Computed values

## Cl6K4Mn (space group Im-3m, cubic)
r2SCAN+U results
theoretical least direct gap: 4.37 eV

## Bi3NaO6 (space group C2/m, monoclinic)
rev-vdW-DF2 results
energy of formation: -1.13 eV/atom

## Gd3Li2Mg13Ru2 (space group P4/mmm, tetragonal)
r²SCAN results
energy of formation: -0.08 eV/atom

## Sr2La2Fe4O11 (space group Amm2)
r²SCAN results
lead of parallel spins over the best other order: -364.6 meV per magnetic atom

## Cs2KEuCl6 (space group Fm-3m)
r2SCAN+rVV10 results
density: 3.19 g/cm³
energy above competing phases: 15 meV/atom
cohesive energy: 3.65 eV/atom

## CeCu2Al5 (space group Immm)
r²SCAN results
volume: 17.2 Å³/atom

## F2S (space group C2, monoclinic)
r2SCAN+D4 results
density: 2.13 g/cm³

## KSi2O3N (space group Ama2)
GGA-PBE results
volume: 14.1 Å³/atom

## Ce2Pt (space group Pnma, orthorhombic)
r²SCAN results
energy of formation: -0.81 eV/atom

## Ga3Os (space group P4_2/mnm, tetragonal)
r²SCAN results
net moment: 0.00 μB/atom

## F4Mn (space group P-42_1m, tetragonal), element: Li
r2SCAN+U results
mean voltage of filling it with Li: 5.72 V
capacity on filling it with Li: 100 mAh/g

## ThRhSb (space group F-43m)
r²SCAN results
energy of formation: -1.18 eV/atom

## ThTaN3 (space group Pnma)
GGA-PBE results
volume: 13.2 Å³/atom

## M'-LuO4Ta (space group P2/c, monoclinic)
r2SCAN+rVV10 results
energy of formation: -3.58 eV/atom

## Ba5O11W2 (space group P1, triclinic)
r²SCAN results
density: 6.19 g/cm³
energy above competing phases: 53 meV/atom
cohesive energy: 6.08 eV/atom

## CrF9Ti2 (space group C2, monoclinic)
r2SCAN+U+rVV10 results
energy of formation: -3.44 eV/atom

## FLi3O (space group P6_3/mmc, hexagonal)
r²SCAN results
density: 2.10 g/cm³
energy above competing phases: 63 meV/atom
cohesive energy: 4.09 eV/atom

## CoMnSi (space group P-3m1, trigonal)
r2SCAN+rVV10 results
density: 7.27 g/cm³
energy above competing phases: 77 meV/atom
cohesive energy: 4.82 eV/atom
states at Fermi level: 0.27 per eV per atom

## Ba2HgWO6 (space group Fm-3m)
r²SCAN results
energy of formation: -2.39 eV/atom

## LaYS4 (space group P21)
r2SCAN+rVV10 results
density: 4.59 g/cm³
energy above competing phases: 10 meV/atom
cohesive energy: 5.58 eV/atom

## CoAsO4 (space group P2/c)
r2SCAN+U results
volume: 8.8 Å³/atom

## Al2MgN4Zr (space group R-3m, rhombohedral)
r²SCAN results
net moment: 0.00 μB/atom

## BaHgSe2 (space group Pnnm, orthorhombic)
r2SCAN+rVV10 results
theoretical band gap: 2.43 eV
observed: BaHgSe2 (Pmc21): band gap = 1.56 eV (optical diffuse reflectance spectroscopy)

## AlLi3S3 (space group Cc, monoclinic)
r2SCAN+rVV10 results
net moment: 0.00 μB/atom

## CeNi2Sb2 (space group P4/nmm, tetragonal)
r²SCAN results
remark: the magnetic order is undecided
largest atomic moment: 0.99 μB
magnetisation: 0.00 T
size of the spin polarisation at Fermi level: 0.0 %
lead of parallel spins over the best other order: -3 meV per magnetic atom

## ScPd2 (space group Immm)
r²SCAN results
net moment: 0.00 μB/atom

## UCu2P2 (space group P-3m1)
r²SCAN results
density: 8.40 g/cm³
energy above competing phases: -88 meV/atom
states at Fermi level: 0.28 per eV per atom

## CrF6Li3 (space group R3, rhombohedral), double counting: following, kelvin: 600
PBEsol+DMFT at 600 K results
mean lasting moment of the Cr atoms by DMFT: 2.9 μB

## LiYbSb (space group Pnma)
r²SCAN results
volume: 23.7 Å³/atom

## F7KLu2 (space group Cmmm, orthorhombic)
r²SCAN results
volume: 16.1 Å³/atom

## La3Ni2TaO9 (space group P-3m1)
r2SCAN+U results
energy of formation: -2.98 eV/atom

## Cs2MgSn4 (space group F-43m)
r²SCAN results
volume: 41.8 Å³/atom